{"formula": "Ba2ZnMoO6", "sg": "Fm-3m", "xc": "r2SCAN", "min. optical phonon freq. at Γ (imag. as negative) [1/cm]": 119.7, "mean high-frequency relative permittivity": 4.923, "n_avg (long-wavelength limit, mean over directions)": 2.219, "signed birefringence (nε − nω)": 0.000}
{"formula": "Pb2CuTeO6", "sg": "I4/m", "case": "+2% biaxial strain in the (001) plane", "xc": "SevenNet-l3i5 (machine-learned potential)", "elastic strain energy [meV/atom]": 5.246, "mean in-plane normal stress in the tension-positive convention [GPa]": 2.894}
{"formula": "TaTi2MoCN3", "sg": "P3m1", "xc": "PBE", "heat of formation [eV atom⁻¹]": -0.80}
{"formula": "InAuS", "sg": "Cmme", "xc": "PET-MAD-S 1.6 (machine-learned potential)", "heat of formation [eV atom⁻¹]": -0.09}
{"formula": "ordered Hf0.5Ti0.5Ge", "sg": "Amm2", "case": "+4.5% shear strain between [001] and [100]", "xc": "WC", "near-Fermi-level density of states (DOS, window half-width ≈ 0.2 eV) [states/eV per atom]": 0.502, "Fermi velocity averaged over the Fermi surface [10⁵ m/s]": 3.725}
{"formula": "Si5C3", "sg": "P-43m", "xc": "PBEsol", "atomic volume [A^3/atom]": 12.5}
{"formula": "hexagonal Ge2Sb2Te5", "sg": "P-3m1", "xc": "r2SCAN", "remark": "doubtful: it includes the strain energy of another functional's geometry", "heat of formation [eV atom⁻¹]": -0.06, "expt.": "formation enthalpy -96.16 kJ/mol (layered tetradymite-like, 298 K, silver-saturated, extrapolated from 455-505 K, EMF of galvanic cells)"}
{"formula": "ZnMnO3", "sg": "I4/mcm", "xc": "SCAN", "maximum site-projected spin moment [Bohr magnetons]": 2.559}
{"formula": "ordered W0.5Mo0.5Si2", "sg": "P4/mmm", "case": "+1% uniaxial strain along [110]", "xc": "PET-OMat-S (machine-learned potential)", "atomic volume [A^3/atom]": 13.7}
{"formula": "AsS", "sg": "Fm-3m", "xc": "PBE", "heat of formation [eV atom⁻¹]": 0.24, "expt.": "AsS (P21/c): formation enthalpy -0.179 eV per atom (at 298 K, by fluorine bomb calorimetry)"}
{"formula": "RuAl2", "sg": "I4/mmm", "case": "-1.5% uniaxial strain along [100], other dimensions held", "xc": "PBE", "remark": "without LO-TO splitting", "highest optical phonon frequency at Γ [1/cm]": 444}
{"formula": "Zn2HfSiO6", "sg": "R3", "xc": "MS2", "computed energy band gap [eV]": 3.72}
{"formula": "ordered InP0.5As0.5", "sg": "P3m1", "case": "+1% biaxial strain in the (0001) plane", "xc": "GFN1-xTB (tight binding)", "elastic strain energy [meV/atom]": 1.688, "mean in-plane normal stress in the tension-positive convention [GPa]": 0.965}
{"formula": "Fe7Co", "sg": "Im-3m", "xc": "r2SCAN", "atomic volume [A^3/atom]": 11.6}
{"formula": "ordered TiNiGe0.25Si0.75", "sg": "Pm", "case": "+4.5% shear strain between [010] and [001]", "xc": "PBEsol", "near-Fermi-level density of states (DOS, window half-width ≈ 0.4 eV) [states/eV per atom]": 0.530, "elastic strain energy [meV/atom]": 9.545, "σ_shear [GPa]": 5.234}
{"formula": "rock-salt AlP", "sg": "Fm-3m", "xc": "r2SCAN", "atomic volume [A^3/atom]": 16.1}